Relaxed structures from a DFT study of interstitial N in HfSiO4 (I41/amd)

They can include metastable forms and reference structures, such as a clean host or a free molecule. Learned potentials proposed many of the starting structures, and made any amorphous part.

A periodic cell (Hf16NO64Si16, charge -3), relaxed in r2SCAN with forces of up to 0.16 eV/Å left:
97
Lattice="6.5812 -6.5812 5.9708 6.5812 6.5812 5.9708 -6.5812 -6.5812 5.9708" pbc="T T T"
O -1.168 -1.634 2.658
O 1.256 -1.624 2.707
Hf 3.304 1.603 3.714
Si 0.017 -1.693 3.752
O 3.264 -2.857 4.123
O 3.316 -0.446 4.208
O -0.018 -2.914 4.82
O 0.005 -0.494 4.848
Si 3.293 -1.684 5.242
Hf -0.116 -4.985 5.266
O 4.406 -4.804 5.524
O -2.22 -5.108 5.679
O 2.006 -4.963 5.664
O 2.082 1.617 5.658
O 4.52 1.636 5.654
O 2.071 -1.708 6.313
O 4.502 -1.671 6.324
Si -3.66 -5.108 6.731
Si 3.279 -4.951 6.691
Hf -0.006 -1.671 6.724
Hf 6.584 -1.682 6.716
Si 3.3 1.619 6.722
Hf 6.683 5.274 6.768
N -5.285 -5.89 6.933
O 5.67 -6.103 7.114
O -0.05 -3.756 7.135
O 6.577 0.426 7.144
O 6.6 2.882 7.147
O -0.008 -6.191 7.178
O 6.537 -3.688 7.192
O 3.174 -6.161 7.791
O -3.428 -3.812 7.81
O 3.326 -3.741 7.794
O 3.302 0.389 7.781
O 3.294 2.843 7.789
O -3.031 -6.205 7.908
Si 6.691 -5.121 8.073
Hf -3.251 -8.231 8.226
Hf 3.356 -8.226 8.183
Si 0.006 -4.955 8.239
Hf 3.294 -1.663 8.223
Si 6.583 1.665 8.212
O -1.179 -8.279 8.629
O 1.255 -8.264 8.646
O -1.223 -1.685 8.629
O 1.208 -1.676 8.611
O 7.799 -1.645 8.621
O 5.357 -1.617 8.652
O 5.446 -4.979 9.313
O -1.177 -4.89 9.344
O 1.246 -4.916 9.284
O 5.362 1.631 9.308
O 7.786 1.623 9.302
O 7.791 -4.996 9.367
Si 0.028 -8.237 9.719
Hf 3.365 -4.955 9.679
Si 0 -1.664 9.708
Si 6.589 -1.657 9.705
Hf 9.864 1.629 9.695
Hf 3.272 1.688 9.724
O 3.465 -9.371 10.019
O 3.316 -6.992 10.133
O 3.336 -2.88 10.102
O 9.88 -2.888 10.104
O 3.223 -0.454 10.134
O 9.877 -0.461 10.116
O 0.002 -0.413 10.739
O -0.036 -9.433 10.804
O 0.013 -6.998 10.772
O 0.043 -2.852 10.785
O 6.607 -2.869 10.781
O 6.595 -0.452 10.799
Hf 6.595 -4.962 11.142
Si 3.315 -8.242 11.174
Hf 0.023 -4.88 11.236
Si 3.323 -1.681 11.201
Si 9.899 -1.677 11.192
Hf 0.071 -11.537 11.323
O 2.141 -10.994 11.347
O 4.523 -4.955 11.616
O 2.096 -4.947 11.601
O 2.079 -8.249 12.233
O 4.503 -8.283 12.287
O 2.147 -1.768 12.304
O 4.56 -1.683 12.254
O 8.67 -1.68 12.264
O 11.103 -1.704 12.27
Si 3.299 -4.974 12.69
Hf 6.609 -1.688 12.704
O 6.566 -6.197 13.09
O 6.593 -3.748 13.089
O 3.268 -6.216 13.738
O 3.304 -3.762 13.771
Hf 3.277 -8.318 14.16
Si 6.559 -4.974 14.168
O 5.318 -4.974 15.19
O 7.797 -4.994 15.196

A periodic cell (Hf16NO64Si16, charge -1), relaxed in r2SCAN with forces of up to 0.17 eV/Å left:
97
Lattice="6.5812 -6.5812 5.9708 6.5812 6.5812 5.9708 -6.5812 -6.5812 5.9708" pbc="T T T"
N 0.57 0.41 1.23
O 1.25 -1.748 2.689
O -1.194 -1.614 2.657
Si 0.023 -1.65 3.735
Hf 3.309 1.67 3.74
O 3.28 -2.814 4.109
O 3.294 -0.396 4.145
O -0.022 -2.854 4.828
O 0.054 -0.42 4.802
Hf -0.002 -4.931 5.215
Si 3.301 -1.624 5.212
O 4.404 -4.713 5.535
O -2.045 -4.946 5.649
O 2.032 -4.919 5.642
O -4.443 -4.799 5.578
O 4.522 1.657 5.639
O 2.094 1.657 5.671
O 2.09 -1.645 6.297
O 4.517 -1.624 6.293
Si -3.279 -4.905 6.705
Si 3.274 -4.892 6.691
Hf 0.012 -1.642 6.71
Hf 6.593 -1.647 6.712
Si 3.316 1.654 6.731
Hf 6.575 4.999 6.72
O 5.677 -6.15 6.875
O 0.007 -6.153 7.141
O 0.006 -3.715 7.137
O 6.594 0.434 7.129
O 6.586 2.869 7.117
O 6.56 -3.697 7.169
O -3.318 -6.129 7.783
O 3.24 -6.131 7.759
O -3.258 -3.697 7.793
O 3.304 -3.707 7.806
O 3.322 0.429 7.797
O 3.297 2.863 7.814
Hf -3.298 -8.221 8.194
Hf 3.306 -8.214 8.197
Si 0.015 -4.934 8.212
Hf 3.308 -1.633 8.21
Si 6.59 1.662 8.2
Si 6.667 -4.915 8.254
O -1.209 -8.225 8.633
O 1.226 -8.237 8.629
O 1.236 -1.664 8.602
O -1.201 -1.642 8.614
O 5.375 -1.626 8.623
O 7.811 -1.635 8.631
O 5.418 -4.967 9.307
O -1.202 -4.936 9.289
O 1.234 -4.927 9.289
O 5.373 1.656 9.282
O 7.804 1.661 9.281
O 7.836 -4.777 9.385
Si 0.01 -8.242 9.714
Hf 3.322 -4.929 9.685
Si 0.024 -1.66 9.686
Si 6.588 -1.633 9.705
Hf 3.288 1.667 9.711
Hf 9.883 1.685 9.692
O 3.337 -9.409 10.096
O 3.299 -6.987 10.105
O 3.331 -2.858 10.107
O 9.869 -2.842 10.096
O 3.284 -0.423 10.125
O 9.896 -0.411 10.138
O 0.06 -0.443 10.743
O 0.009 -9.45 10.8
O 0.015 -7.009 10.78
O 0.009 -2.872 10.759
O 6.562 -2.837 10.8
O 6.59 -0.414 10.777
Si 3.307 -8.205 11.185
Hf 0.022 -4.921 11.2
Hf 6.604 -4.917 11.212
Si 3.303 -1.649 11.196
Si 9.864 -1.649 11.195
Hf -0.007 -11.57 11.294
O 2.095 -4.927 11.601
O 4.524 -4.936 11.605
O 2.09 -8.218 12.266
O 4.521 -8.197 12.266
O 11.055 -1.768 12.277
O 2.101 -1.72 12.274
O 4.522 -1.619 12.274
O 8.639 -1.638 12.266
Si 3.308 -4.933 12.683
Hf 6.58 -1.64 12.697
O 6.598 -6.154 13.097
O 6.583 -3.72 13.114
O 3.291 -6.153 13.756
O 3.328 -3.718 13.761
Hf 3.303 -8.209 14.179
Si 6.591 -4.945 14.194
O 7.82 -4.946 15.244
O 5.367 -4.966 15.251

A periodic cell (Hf16NO64Si16, charge +1), relaxed in r2SCAN with forces of up to 0.23 eV/Å left:
97
Lattice="6.5812 -6.5812 5.9708 6.5812 6.5812 5.9708 -6.5812 -6.5812 5.9708" pbc="T T T"
O -1.223 -1.763 2.609
O 1.222 -1.762 2.612
Si -0.001 -1.606 3.68
Hf 3.319 1.655 3.742
O 3.318 -2.872 4.141
O 3.266 -0.43 4.124
O -0.001 -2.817 4.799
O -0.004 -0.375 4.761
Hf 0.001 -4.891 5.218
Si 3.292 -1.646 5.209
O -4.54 -4.953 5.634
O 4.551 -4.969 5.645
O -2.092 -4.937 5.635
O 2.098 -4.94 5.634
O 4.518 1.621 5.624
O 2.082 1.621 5.663
O 2.077 -1.636 6.285
O 4.514 -1.643 6.286
Hf 6.583 4.667 6.617
Si -3.315 -4.937 6.71
Si 3.318 -4.939 6.712
Hf -0.002 -1.64 6.67
Hf 6.58 -1.634 6.678
Si 3.308 1.629 6.719
O 6.654 -6.379 6.895
O 0 -6.133 7.104
O 0 -3.709 7.11
O 6.575 -3.728 7.052
O 6.579 0.363 7.143
O 6.582 2.734 7.086
O -3.375 -6.147 7.801
O 3.376 -6.144 7.808
O -3.293 -3.719 7.784
O 3.291 -3.717 7.782
O 3.321 0.419 7.8
O 3.306 2.853 7.785
N 6.576 -6.153 8.112
Hf -3.3 -8.243 8.197
Hf 3.299 -8.241 8.2
Si -0.002 -4.926 8.184
Hf 3.282 -1.651 8.198
Si 6.582 1.572 8.222
Si 6.561 -4.451 8.457
O -1.221 -8.208 8.599
O 1.219 -8.208 8.599
O -1.222 -1.669 8.58
O 1.217 -1.664 8.58
O 5.372 -1.694 8.628
O 7.789 -1.693 8.625
O -1.217 -4.956 9.264
O 1.211 -4.954 9.265
O 5.366 1.639 9.287
O 7.796 1.638 9.289
O 5.311 -4.58 9.43
O 7.831 -4.611 9.409
Si -0.003 -1.665 9.644
Si -0.001 -8.232 9.663
Hf 3.254 -4.923 9.72
Si 6.582 -1.604 9.717
Hf 3.303 1.643 9.693
Hf 9.861 1.641 9.693
O 3.266 -9.45 10.107
O 3.312 -7.009 10.098
O 3.24 -2.858 10.111
O 9.913 -2.862 10.114
O 3.289 -0.426 10.104
O 9.874 -0.43 10.102
O -0.001 -9.449 10.735
O -0.003 -2.915 10.715
O -0.006 -0.452 10.705
O -0.002 -7.03 10.761
O 6.591 -2.79 10.841
O 6.581 -0.376 10.767
Hf 0.005 -11.5 11.075
Si 3.287 -8.227 11.179
Hf -0.002 -5.003 11.157
Si 3.282 -1.641 11.18
Si 9.882 -1.641 11.181
Hf 6.576 -4.891 11.287
O 2.057 -4.959 11.598
O 4.493 -4.963 11.642
O 2.053 -1.666 12.245
O 11.113 -1.656 12.245
O 2.065 -8.228 12.254
O 4.501 -8.219 12.256
O 4.49 -1.629 12.268
O 8.676 -1.625 12.272
Si 3.267 -4.954 12.694
Hf 6.582 -1.608 12.677
O 6.579 -6.149 13.093
O 6.581 -3.706 13.11
O 3.253 -6.164 13.773
O 3.271 -3.73 13.76
Hf 3.296 -8.233 14.166
Si 6.58 -4.936 14.166
O 5.359 -4.935 15.233
O 7.802 -4.936 15.231

A periodic cell (Hf16NO64Si16, charge +3), relaxed in r2SCAN with forces of up to 0.29 eV/Å left:
97
Lattice="6.5812 -6.5812 5.9708 6.5812 6.5812 5.9708 -6.5812 -6.5812 5.9708" pbc="T T T"
N 0.486 0.468 2.546
O -1.176 -1.641 2.604
O 1.265 -1.797 2.665
Si 0.023 -1.617 3.717
Hf 3.382 1.613 3.687
O 3.283 -0.452 4.123
O 3.391 -2.897 4.189
O -0.02 -2.846 4.806
O -0.011 -0.43 4.85
Hf -0.015 -4.908 5.206
Si 3.33 -1.652 5.23
O 2.055 1.623 5.54
O -4.508 -4.898 5.621
O -2.077 -4.944 5.62
O 4.494 1.634 5.607
O 4.571 -5.126 5.652
O 2.096 -4.899 5.659
O 2.095 -1.676 6.315
O 4.533 -1.552 6.338
Hf 6.678 -1.563 6.562
Si -3.292 -4.952 6.703
Si 3.328 -5.05 6.669
Hf -0.023 -1.651 6.7
Si 3.249 1.668 6.657
Hf 6.6 4.8 6.704
O 6.365 -3.652 7.044
O 0.015 -6.148 7.096
O 0.002 -3.711 7.121
O 6.532 0.393 7.139
O 6.581 2.801 7.101
O 6.952 -6.173 7.26
O 3.666 -3.7 7.676
O 3.263 2.869 7.745
O -3.274 -6.184 7.771
O -3.279 -3.755 7.808
O 3.249 0.465 7.77
O 3.262 -6.125 7.859
Hf -3.261 -8.272 8.194
Hf 3.315 -8.25 8.183
Si 0.012 -4.938 8.177
Si 5.272 -3.634 8.198
Hf 3.138 -1.499 8.196
Si 6.579 1.613 8.217
O 7.766 -1.633 8.539
O -1.194 -8.208 8.577
O 1.247 -8.212 8.584
O -1.232 -1.619 8.649
O 1.176 -1.612 8.623
O 5.342 -2.028 8.714
O 7.731 -5.146 8.997
O -1.193 -4.961 9.279
O 1.224 -4.896 9.264
O 5.353 1.636 9.273
O 7.792 1.626 9.296
O 5.257 -4.722 9.362
Si 0.027 -8.208 9.638
Si 6.689 -1.685 9.728
Si -0.029 -1.609 9.731
Hf 9.874 1.621 9.693
Hf 3.298 1.663 9.694
Hf 3.185 -5.037 9.844
O 3.335 -9.46 10.074
O 3.336 -7.047 10.132
O 3.196 -2.891 10.053
O 9.851 -2.893 10.101
O 9.843 -0.456 10.102
O 3.307 -0.45 10.082
O 0.025 -9.417 10.723
O 0.047 -6.989 10.726
O 6.543 -0.449 10.732
O -0.009 -2.866 10.77
O 6.748 -2.92 10.759
O 0.024 -0.419 10.851
Hf 0.034 -11.472 11.135
Si 3.341 -8.281 11.183
Hf -0.03 -4.928 11.182
Si 3.287 -1.689 11.162
Si 9.879 -1.668 11.181
Hf 6.534 -4.953 11.265
O 2.039 -4.99 11.646
O 4.47 -4.97 11.649
O 2.104 -8.276 12.231
O 4.529 -1.727 12.212
O 4.517 -8.266 12.294
O 2.087 -1.675 12.264
O 8.672 -1.624 12.266
O 11.106 -1.65 12.256
Si 3.263 -4.971 12.732
Hf 6.598 -1.639 12.675
O 6.581 -6.148 13.105
O 6.576 -3.726 13.088
O 3.268 -6.19 13.787
O 3.284 -3.753 13.792
Hf 3.307 -8.252 14.182
Si 6.578 -4.931 14.181
O 5.375 -4.933 15.27
O 7.8 -4.932 15.253

A periodic cell (Hf16NO64Si16, charge +5), relaxed in r2SCAN with forces of up to 0.45 eV/Å left:
97
Lattice="6.5812 -6.5812 5.9708 6.5812 6.5812 5.9708 -6.5812 -6.5812 5.9708" pbc="T T T"
O 1.225 -1.685 2.599
O -1.189 -1.631 2.595
Si 0.015 -1.681 3.69
Hf 3.397 1.62 3.652
O 3.348 -2.872 4.136
O 3.274 -0.43 4.094
O -0.004 -2.886 4.783
O -0.002 -0.465 4.776
Hf 0.043 -4.923 5.245
Si 3.32 -1.638 5.177
O 2.009 1.665 5.464
O -4.502 -4.953 5.591
O -2.041 -4.99 5.609
O 4.467 1.651 5.581
O 4.642 -4.995 5.68
O 2.179 -4.823 5.731
O 2.078 -1.659 6.26
O 4.525 -1.567 6.279
Hf 6.649 -1.511 6.622
Si 3.203 1.703 6.599
Si -3.264 -4.976 6.668
Hf -0.029 -1.687 6.688
Hf 6.607 4.797 6.708
Si 3.437 -4.938 6.767
O 0.06 -6.142 7.149
O 6.824 -6.015 7.14
O 0 -3.719 7.115
O 6.537 0.419 7.133
O 6.58 2.819 7.128
O 6.716 -3.916 7.449
O 3.208 0.485 7.697
O 3.256 2.863 7.727
O -3.286 -6.191 7.752
O 3.25 -6.136 7.849
O -3.312 -3.773 7.781
N 7.087 -5.045 7.888
O 3.746 -3.644 7.856
Hf 3.14 -1.451 8.047
Hf -3.275 -8.27 8.201
Hf 3.316 -8.283 8.169
Si 0.025 -4.915 8.201
Si 6.592 1.624 8.236
O 7.802 -1.552 8.541
O 1.235 -8.284 8.646
O 5.356 -1.806 8.588
O 1.228 -1.705 8.627
O -1.195 -1.639 8.624
O -1.19 -8.246 8.65
O 7.67 -5.175 8.972
Si 4.968 -3.378 9.175
O -1.19 -4.955 9.28
O 1.22 -4.863 9.299
O 5.366 1.569 9.281
O 7.797 1.609 9.331
O 5.169 -4.968 9.412
Si 0.022 -8.261 9.728
Si 0.002 -1.661 9.713
Si 6.695 -1.577 9.67
Hf 3.317 1.626 9.657
Hf 9.877 1.632 9.733
Hf 3.115 -5.272 9.878
O 3.311 -0.502 10.03
O 3.352 -9.543 10.079
O 3.272 -7.182 10.133
O 3.603 -2.959 10.126
O 9.847 -2.873 10.075
O 9.873 -0.433 10.144
O 6.334 -3.066 10.307
O 0.063 -7.004 10.768
O -0.016 -2.886 10.784
O 0.037 -0.459 10.818
O 6.619 -0.513 10.833
O 0.001 -9.445 10.865
Hf 0.036 -11.553 10.99
Si 3.312 -8.396 11.212
Hf 6.475 -5.088 11.233
Hf -0.056 -4.923 11.198
Si 9.873 -1.669 11.187
Si 3.372 -1.648 11.187
O 4.444 -5.079 11.69
O 2.017 -5.017 11.665
O 2.112 -1.742 12.193
O 8.628 -1.714 12.245
O 2.08 -8.34 12.259
O 4.515 -8.298 12.286
O 11.096 -1.656 12.268
O 4.573 -1.646 12.269
Si 3.235 -4.992 12.763
Hf 6.605 -1.59 12.815
O 6.558 -3.729 12.973
O 6.595 -6.181 13.073
O 3.241 -6.199 13.827
O 3.265 -3.749 13.788
Si 6.574 -4.918 14.098
Hf 3.341 -8.244 14.191
O 5.379 -4.923 15.208
O 7.795 -4.92 15.179

A periodic cell (Hf16NO64Si16, charge -2, atomic moments summing to 0.8 μB), relaxed in r2SCAN with forces of up to 0.25 eV/Å left:
97
Lattice="6.5812 -6.5812 5.9708 6.5812 6.5812 5.9708 -6.5812 -6.5812 5.9708" pbc="T T T"
O 1.128 -2.4 2.507
O -1.217 -1.612 2.653
N 1.078 -0.233 2.702
Si 0.154 -1.509 3.622
Hf 3.3 1.69 3.739
O 3.237 -2.809 4.14
O 3.342 -0.386 4.193
O 0.062 -2.77 4.799
O -0.036 -0.423 4.917
Hf 0.015 -4.854 5.181
Si 3.327 -1.623 5.24
O -2.054 -4.862 5.607
O 2.059 -4.908 5.638
O 4.454 -4.809 5.566
O 4.493 1.634 5.606
O -4.478 -4.99 5.653
O 2.077 1.659 5.683
O 4.541 -1.684 6.315
O 2.118 -1.608 6.325
Si -3.246 -4.892 6.714
Si 3.296 -4.91 6.696
Hf 0.005 -1.622 6.664
Si 3.312 1.653 6.723
Hf 6.547 4.882 6.712
Hf 6.612 -1.765 6.754
O 6.217 -6.163 6.9
O 6.424 2.738 7.01
O 0 -6.128 7.122
O 0.017 -3.702 7.11
O 6.597 0.345 7.147
O 6.713 -3.87 7.162
O -3.122 -6.074 7.81
O 3.305 -6.143 7.756
O -3.271 -3.665 7.776
O 3.322 -3.718 7.807
O 3.337 0.435 7.798
O 3.308 2.869 7.802
Hf 3.312 -8.214 8.208
Hf -3.529 -8.12 8.242
Si 6.733 -5.257 8.229
Si 0.03 -4.915 8.198
Hf 3.303 -1.642 8.212
Si 6.573 1.61 8.174
O -1.252 -8.224 8.632
O 1.203 -8.227 8.628
O -1.21 -1.659 8.601
O 1.242 -1.674 8.606
O 5.38 -1.692 8.626
O 7.813 -1.658 8.658
O 5.438 -5.062 9.292
O -1.174 -4.883 9.292
O 1.261 -4.937 9.263
O 7.797 1.603 9.257
O 5.371 1.665 9.276
O 7.835 -4.652 9.394
Si -0.031 -8.234 9.7
Hf 3.364 -4.934 9.687
Si 0.015 -1.661 9.67
Si 6.582 -1.635 9.724
Hf 3.3 1.661 9.705
Hf 9.868 1.708 9.671
O 3.275 -9.43 10.118
O 3.279 -6.995 10.108
O 3.294 -2.852 10.131
O 9.897 -2.825 10.111
O 3.314 -0.42 10.095
O 9.881 -0.391 10.121
O 0.017 -0.424 10.694
O 0.002 -9.45 10.799
O -0.004 -7.023 10.78
O 0.016 -2.867 10.762
O 6.518 -2.813 10.836
O 6.561 -0.389 10.767
Hf -0.028 -11.54 11.214
Si 3.29 -8.209 11.19
Hf 0.006 -4.971 11.177
Hf 6.596 -4.908 11.199
Si 3.283 -1.618 11.197
Si 9.85 -1.616 11.193
O 2.082 -4.921 11.608
O 4.514 -4.91 11.596
O 2.033 -1.56 12.24
O 2.077 -8.215 12.275
O 4.495 -8.21 12.273
O 11.06 -1.681 12.268
O 4.466 -1.595 12.292
O 8.631 -1.622 12.267
Si 3.302 -4.897 12.683
Hf 6.522 -1.617 12.716
O 6.595 -6.14 13.136
O 6.582 -3.701 13.113
O 3.308 -6.128 13.753
O 3.33 -3.688 13.757
Hf 3.305 -8.196 14.178
Si 6.594 -4.915 14.192
O 5.369 -4.912 15.256
O 7.823 -4.911 15.254

A periodic cell (Hf16NO64Si16, atomic moments summing to 0.8 μB), relaxed in r2SCAN with forces of up to 0.28 eV/Å left:
97
Lattice="6.5812 -6.5812 5.9708 6.5812 6.5812 5.9708 -6.5812 -6.5812 5.9708" pbc="T T T"
N 0.435 0.316 1.496
O 1.258 -1.806 2.697
O -1.198 -1.651 2.651
Si 0.02 -1.652 3.732
Hf 3.336 1.664 3.754
O 3.313 -2.84 4.122
O 3.289 -0.408 4.145
O -0.037 -2.846 4.837
O 0.054 -0.4 4.777
Hf -0.014 -4.918 5.228
Si 3.305 -1.635 5.213
O 4.443 -4.793 5.544
O -4.541 -4.928 5.638
O -2.095 -4.946 5.637
O 2.044 -4.916 5.638
O 4.532 1.65 5.645
O 2.099 1.647 5.675
O 2.089 -1.653 6.293
O 4.525 -1.63 6.293
Si -3.315 -4.93 6.716
Si 3.284 -4.909 6.691
Hf 0.015 -1.637 6.709
Hf 6.594 -1.624 6.707
Si 3.321 1.647 6.735
Hf 6.587 4.91 6.712
O 5.772 -6.224 6.879
O -0.001 -6.135 7.127
O -0.001 -3.702 7.135
O 6.591 -3.726 7.096
O 6.595 0.428 7.136
O 6.58 2.849 7.11
O -3.326 -6.136 7.811
O 3.289 -6.145 7.758
O -3.272 -3.703 7.78
O 3.315 -3.713 7.794
O 3.321 0.425 7.806
O 3.295 2.856 7.821
Hf -3.289 -8.226 8.204
Hf 3.307 -8.23 8.193
Si 0.021 -4.921 8.207
Hf 3.306 -1.643 8.204
Si 6.577 1.651 8.208
Si 6.693 -4.773 8.316
O -1.209 -8.201 8.618
O 1.232 -8.206 8.615
O 1.239 -1.654 8.599
O -1.196 -1.621 8.62
O 5.382 -1.646 8.614
O 7.809 -1.647 8.625
O -1.192 -4.925 9.29
O 1.245 -4.928 9.278
O 5.417 -4.878 9.305
O 5.361 1.658 9.288
O 7.791 1.665 9.288
O 7.867 -4.689 9.407
Si 0.013 -8.199 9.688
Hf 3.319 -4.93 9.684
Si 0.032 -1.635 9.688
Si 6.59 -1.624 9.706
Hf 3.291 1.646 9.709
Hf 9.851 1.669 9.686
O 3.298 -9.437 10.12
O 3.317 -7 10.098
O 3.315 -2.864 10.109
O 9.893 -2.847 10.091
O 3.288 -0.431 10.116
O 9.895 -0.411 10.133
O 0.083 -0.408 10.749
O 0.006 -9.423 10.76
O 0.017 -6.993 10.779
O 0.025 -2.858 10.759
O 6.559 -2.823 10.808
O 6.585 -0.398 10.771
Hf -0.048 -11.476 11.118
Si 3.305 -8.211 11.188
Hf 0.025 -4.923 11.188
Hf 6.61 -4.904 11.226
Si 9.873 -1.652 11.19
Si 3.3 -1.65 11.195
O 2.093 -4.935 11.597
O 4.527 -4.943 11.603
O 2.083 -8.212 12.265
O 4.52 -8.194 12.271
O 11.069 -1.778 12.271
O 2.091 -1.691 12.277
O 4.516 -1.62 12.274
O 8.647 -1.636 12.26
Si 3.308 -4.938 12.679
Hf 6.584 -1.618 12.684
O 6.6 -6.144 13.092
O 6.587 -3.7 13.1
O 3.287 -6.15 13.764
O 3.32 -3.721 13.758
Hf 3.311 -8.218 14.181
Si 6.593 -4.926 14.163
O 5.371 -4.931 15.237
O 7.8 -4.913 15.249

A periodic cell (Hf16NO64Si16, charge +2, atomic moments summing to 0.8 μB), relaxed in r2SCAN with forces of up to 0.45 eV/Å left:
97
Lattice="6.5812 -6.5812 5.9708 6.5812 6.5812 5.9708 -6.5812 -6.5812 5.9708" pbc="T T T"
O 0.359 0.339 1.294
O 1.285 -1.913 2.638
O -1.179 -1.64 2.599
N 0.464 0.365 2.637
Si 0.065 -1.514 3.667
Hf 3.291 1.596 3.683
O 3.261 -0.471 4.119
O 3.409 -2.911 4.195
O -0.002 -2.792 4.78
O -0.017 -0.421 4.897
Hf -0.014 -4.855 5.189
Si 3.334 -1.663 5.228
O 4.562 -5.133 5.647
O -4.502 -4.908 5.615
O -2.078 -4.933 5.624
O 2.054 1.636 5.578
O 4.484 1.622 5.601
O 2.093 -4.89 5.658
O 2.105 -1.685 6.318
O 4.538 -1.545 6.332
Hf 6.676 -1.559 6.561
Si -3.297 -4.963 6.705
Si 3.325 -5.045 6.668
Hf -0.023 -1.639 6.677
Si 3.261 1.668 6.669
Hf 6.62 4.846 6.705
O 6.38 -3.648 7.047
O 0.01 -6.141 7.091
O -0.01 -3.704 7.112
O 6.527 0.397 7.146
O 6.562 2.805 7.077
O 3.683 -3.696 7.663
O -3.274 -6.199 7.762
O -3.313 -3.761 7.805
O 3.263 0.464 7.779
O 3.275 2.87 7.754
O 3.25 -6.118 7.861
Hf -3.271 -8.282 8.183
Hf 3.333 -8.247 8.181
Si -0.016 -4.934 8.173
Si 5.291 -3.645 8.203
Hf 3.147 -1.506 8.191
Si 6.58 1.636 8.207
O 7.769 -1.621 8.537
O -1.192 -8.212 8.58
O 1.253 -8.211 8.589
O -1.235 -1.62 8.645
O 1.181 -1.613 8.614
O 5.352 -2.027 8.705
O 7.709 -5.174 9.165
O -1.224 -4.96 9.267
O 1.207 -4.887 9.256
O 7.799 1.641 9.282
O 5.356 1.66 9.272
O 5.228 -4.698 9.385
Si 0.028 -8.219 9.641
Si 6.69 -1.661 9.726
Si -0.026 -1.614 9.719
Hf 9.884 1.619 9.689
Hf 3.297 1.667 9.698
Hf 3.177 -5.033 9.845
O 3.197 -2.886 10.036
O 3.332 -9.458 10.075
O 3.338 -7.045 10.131
O 9.838 -2.894 10.099
O 9.842 -0.458 10.1
O 3.319 -0.45 10.08
O 0.027 -9.427 10.729
O 0.046 -6.992 10.725
O 6.546 -0.417 10.719
O -0.007 -2.864 10.757
O 6.747 -2.884 10.769
O 0.033 -0.42 10.832
Hf 0.038 -11.503 11.185
Si 3.342 -8.28 11.181
Hf -0.052 -4.916 11.173
Hf 6.556 -4.942 11.222
Si 3.302 -1.694 11.153
Si 9.88 -1.671 11.178
O 2.035 -4.989 11.645
O 4.472 -4.978 11.643
O 2.102 -8.271 12.226
O 2.108 -1.708 12.249
O 4.542 -1.726 12.201
O 11.107 -1.653 12.249
O 4.509 -8.273 12.298
O 8.677 -1.616 12.268
Si 3.268 -4.979 12.725
Hf 6.603 -1.633 12.675
O 6.586 -6.144 13.113
O 6.581 -3.717 13.092
O 3.264 -6.198 13.782
O 3.313 -3.765 13.789
Hf 3.305 -8.262 14.18
Si 6.583 -4.925 14.183
O 5.381 -4.941 15.277
O 7.805 -4.93 15.259

A periodic cell (Hf16NO64Si16, charge +4, atomic moments summing to 0.9 μB), relaxed in r2SCAN with forces of up to 0.36 eV/Å left:
97
Lattice="6.5812 -6.5812 5.9708 6.5812 6.5812 5.9708 -6.5812 -6.5812 5.9708" pbc="T T T"
N 0.651 0.491 2.417
O -1.177 -1.653 2.599
O 1.246 -1.643 2.688
Si -0.026 -1.641 3.748
Hf 3.458 1.624 3.708
O 3.307 -0.438 4.129
O 3.358 -2.878 4.173
O -0.009 -2.854 4.813
O -0.031 -0.386 4.786
Hf -0.019 -4.929 5.215
Si 3.324 -1.643 5.232
O 2.051 1.617 5.514
O 4.565 -5.11 5.643
O -2.087 -4.935 5.613
O 4.504 1.646 5.621
O -4.543 -4.935 5.668
O 2.092 -4.899 5.668
O 2.084 -1.66 6.312
O 4.529 -1.572 6.341
Hf 6.679 -1.569 6.569
Si 3.329 -5.053 6.673
Si -3.285 -4.955 6.706
Hf -0.022 -1.657 6.717
Si 3.237 1.665 6.651
Hf 6.57 4.755 6.667
O 6.372 -3.666 7.05
O 0.016 -6.148 7.096
O 0.005 -3.711 7.124
O 6.53 0.388 7.142
O 6.609 2.798 7.122
O 6.813 -6.191 7.233
O 3.669 -3.715 7.699
O 3.244 2.863 7.744
O -3.245 -6.184 7.777
O -3.279 -3.762 7.821
O 3.24 0.462 7.767
O 3.284 -6.137 7.856
Hf -3.215 -8.264 8.196
Hf 3.3 -8.257 8.185
Si 0.04 -4.937 8.176
Si 5.276 -3.639 8.206
Hf 3.139 -1.502 8.199
Si 6.574 1.597 8.227
O 7.765 -1.639 8.546
O -1.184 -8.208 8.58
O 1.247 -8.207 8.583
O -1.231 -1.621 8.643
O 1.174 -1.62 8.623
O 5.343 -2.034 8.717
O 7.796 -5.119 8.851
O -1.155 -4.962 9.29
O 1.25 -4.902 9.259
O 5.344 1.634 9.273
O 7.783 1.618 9.31
O 5.308 -4.743 9.36
Si 0.035 -8.204 9.642
Si 6.686 -1.69 9.732
Si -0.032 -1.613 9.729
Hf 9.861 1.621 9.701
Hf 3.294 1.656 9.693
Hf 3.201 -5.042 9.841
O 3.319 -9.468 10.079
O 3.342 -7.051 10.134
O 3.201 -2.896 10.066
O 9.857 -2.891 10.101
O 3.298 -0.453 10.086
O 9.842 -0.453 10.103
O 0.026 -9.413 10.724
O 0.05 -6.991 10.733
O 6.535 -0.455 10.738
O -0.012 -2.876 10.767
O 6.747 -2.926 10.764
O 0.009 -0.425 10.85
Hf 0.013 -11.455 11.106
Si 3.338 -8.285 11.186
Hf -0.011 -4.944 11.187
Si 3.276 -1.689 11.172
Si 9.872 -1.667 11.179
Hf 6.503 -4.933 11.31
O 2.039 -4.996 11.643
O 4.462 -4.953 11.661
O 2.107 -8.278 12.241
O 4.521 -1.727 12.224
O 4.525 -8.268 12.288
O 2.072 -1.664 12.28
O 11.1 -1.659 12.256
O 8.668 -1.623 12.265
Si 3.247 -4.963 12.739
Hf 6.601 -1.634 12.675
O 6.578 -6.151 13.106
O 6.573 -3.726 13.099
O 3.265 -6.182 13.792
O 3.246 -3.74 13.797
Hf 3.305 -8.245 14.182
Si 6.574 -4.935 14.185
O 5.363 -4.925 15.262
O 7.792 -4.938 15.259
